{"formula": "monoclinic RbBr3", "sg": "C2/m, #12", "xc": "DFT-r2SCAN", "magnetic moment per atom [μB per atom]": 0.00}
{"formula": "NiAs-type IrSb", "xc": "DFT-r2SCAN", "theoretical density [g/cc]": 13.34, "E_compound − E_competing phases [meV atom⁻¹]": 95, "cohesive energy of the solid [eV/atom]": 5.07, "Fermi-level density of states [per eV per atom]": 0.45}
{"formula": "hexagonal NaZn4SbTe3", "sg": "P6_3mc, #186", "xc": "DFT-r2SCAN", "enthalpy of formation [eV/atom]": -0.48}
{"formula": "CrO3", "sg": "Ama2", "xc": "the Bethe-Salpeter equation (on r2SCAN's bands)", "total oscillator strength of the lowest bright exciton [per nm³]": 0.18, "singlet–triplet energy gap ΔE_ST [meV]": 529.0, "E_b^BSE (lowest singlet exciton) [eV]": 1.666, "E(first bright exciton) − E(S_1) [meV]": 0.000}
{"formula": "rhombohedral Au4Hg3", "sg": "R-3m, #166", "xc": "PET-OMAD, quasi-harmonic to first order (on a structure that the potential relaxed and DFT didn't)", "average linear thermal expansion coefficient at room temperature (machine-learning potential) [ppm/°C]": 19.9, "Grüneisen parameter γ at room temperature (MLIP)": 2.91, "α_a(300 K) from a machine-learned interatomic potential [ppm/°C]": 11.5, "α_b (300 K, MLIP) [ppm/°C]": 11.5, "thermal expansion coefficient along the c axis at room temperature from a machine-learned potential [ppm/°C]": 36.7}
{"formula": "Li2MgIn", "sg": "Fm-3m", "xc": "PBEsol, quasi-harmonic to first order", "PBEsol coefficient of linear thermal expansion (CLTE) at room temperature, averaged over the three axes [ppm/°C]": 34.3, "PBEsol Grüneisen parameter γ at room temperature": 1.56, "PBEsol temperature derivative of pressure at constant volume at room temperature [MPa/K]": 3.16}
{"formula": "monoclinic Sr3MgGe2O8", "sg": "C2/c, #15", "xc": "DFT-r2SCAN", "electron density-of-states effective mass [m_e]": 0.41, "effective electron mass m_n* in the direction of lowest mass [m_e]": 0.41, "electron effective mass in the heaviest direction [m_e]": 0.43, "energy separation to the next conduction band at the CBM [eV]": 1.10, "density of states effective mass of holes m_dh [m_e]": 8.97, "m_h* along the lightest direction [m_e]": 2.83}
{"formula": "cubic Mg2OsH6", "sg": "Fm-3m, #225", "xc": "DFT-HSE06", "computed E_g^dir [eV]": 4.66}
{"formula": "orthorhombic YZn3", "sg": "Pnma, #62", "xc": "DFT-r2SCAN", "theoretical density [g/cc]": 6.55, "E_compound − E_competing phases [meV atom⁻¹]": -4, "cohesive energy of the solid [eV/atom]": 2.54, "Fermi-level density of states [per eV per atom]": 0.42}
{"formula": "defect chalcopyrite CdIn2Se4", "sg": "I-4", "xc": "r2SCAN+rVV10", "average electron effective mass [m_e]": 0.15, "measured": "CdIn2Se4 (phase not stated): electron mass = 0.15 m_e (approximate, thermoelectric power)"}
{"formula": "CuF3", "sg": "R-3c", "xc": "DFT-r2SCAN", "theoretical density [g/cc]": 4.51}
{"formula": "trigonal LiYSe2", "sg": "P3m1, #156", "xc": "DFT-HSE06", "computed E_gap [eV]": 1.08}
{"formula": "scheelite-type ZrGeO4", "xc": "DFT-r2SCAN", "electronic dielectric permittivity ε_el (r2SCAN meta-GGA)": 4.53}
{"formula": "monoclinic Ba3Tm2UO9", "sg": "C2/c, #15", "xc": "DFT-r2SCAN", "theoretical density [g/cc]": 7.83, "E_compound − E_competing phases [meV atom⁻¹]": -31}
{"formula": "orthorhombic CsBiF4", "sg": "Cmc2_1, #36", "xc": "rev-vdW-DF2", "magnetic moment per atom [μB per atom]": 0.00}
{"formula": "Th2AlH4", "sg": "I4/mcm", "xc": "DFT-r2SCAN", "enthalpy of formation [eV/atom]": -0.51}
{"formula": "WRePt", "sg": "Ama2", "xc": "DFT-r2SCAN", "theoretical density [g/cc]": 20.63, "E_compound − E_competing phases [meV atom⁻¹]": 130, "cohesive energy of the solid [eV/atom]": 7.17, "Fermi-level density of states [per eV per atom]": 0.69}
{"formula": "LiSnF3", "sg": "R3m", "xc": "r2SCAN, static, by perturbation theory", "static powder SHG coefficient [pm/V]": 1.64, "zero-frequency NLO coefficient d for co-polarized fields, maximized over direction [pm/V]": 2.40}
{"formula": "rhombohedral KYS2", "sg": "R-3m, #166", "case": "temperature: 300", "xc": "Boltzmann equation in PET-MAD, on a structure that the potential relaxed and DFT didn't", "wave-like tunneling fraction of κ_L at room temperature from the Boltzmann transport equation with a machine learning potential [%]": 1, "relative contribution of four-phonon processes to the scattering of heat-carrying modes at room temperature, from the Boltzmann transport equation with a machine-learned potential [%]": 8, "κ-weighted median phonon MFP (MLIP, BTE, 300 K) [nm]": 21.8}
{"formula": "orthorhombic PtCu4Zn2", "sg": "Immm, #71", "xc": "DFT-r2SCAN", "theoretical density [g/cc]": 10.92, "E_compound − E_competing phases [meV atom⁻¹]": 28, "cohesive energy of the solid [eV/atom]": 3.66, "Fermi-level density of states [per eV per atom]": 0.27}
{"formula": "LuNiSn4", "sg": "Cmcm", "xc": "DFT-PBEsol", "magnetic moment per atom [μB per atom]": 0.00}
{"formula": "orthorhombic TcOF5", "sg": "Pna2_1, #33", "xc": "r2SCAN+rVV10 with independent particles and HSE06's gap, at 589 nm", "refractive-index anisotropy Δn at 589 nm (when below the direct energy gap)": 0.098, "sub-direct-gap refractive index n(589 nm)": 2.05}
{"formula": "cubic UTc3C", "sg": "Pm-3m, #221", "case": "(111)-oriented surface", "xc": "DFT-PBEsol", "vacuum work function [eV]": 4.71}
{"formula": "orthorhombic NaAlP2S6", "sg": "Fdd2, #43", "xc": "DFT-r2SCAN", "magnetic moment per atom [μB per atom]": 0.00}
{"formula": "CaZrF6", "sg": "P42/m", "xc": "DFT-PBEsol", "remark": "without LO-TO splitting", "highest optical phonon frequency at Γ [cm⁻¹]": 589, "measured": "CaZrF6 (Fm-3m): highest zone-centre phonon = 637 cm⁻¹ (powder, 295 K, micro-Raman)"}
{"formula": "monoclinic NaMo2S4", "sg": "C2/m, #12", "xc": "DFT-PBEsol", "volume [Å³ per atom]": 18.8}
{"formula": "cubic LaMg3", "sg": "Fm-3m, #225", "xc": "linear response in PBEsol", "electron-phonon interaction constant λ": 0.29}
{"formula": "monoclinic SrNb2V2O11", "sg": "Cm, #8", "xc": "DFT-r2SCAN", "volume [Å³ per atom]": 14.8}
{"formula": "trigonal Tl3O2", "sg": "P-3m1, #164", "case": "wavelength: 633, thickness: 10", "xc": "DFT-r2SCAN", "smallest eigenvalue of the plasma frequency tensor [eV]": 3.01, "reflectance at 633 nm [%]": 32, "plasmonic quality factor −ε_1/ε_2 at 633 nm": 0.00, "L* colour parameter": 63, "a* (CIE 1976 L*a*b*)": 0.00, "b* (yellowness/blueness)": -3}
{"formula": "Ca3MgTiN4", "sg": "Pnna", "xc": "DFT-HSE06", "computed E_gap [eV]": 3.25}
{"formula": "monoclinic Ca(N3)2", "sg": "C2/c, #15", "xc": "DFT-r2SCAN", "static dielectric constant": 7.0}
{"formula": "trigonal InGe2SbTe5", "sg": "P3m1, #156", "xc": "DFT-r2SCAN", "mean screening shift of the Ge 3d5/2 core level [eV]": -0.08}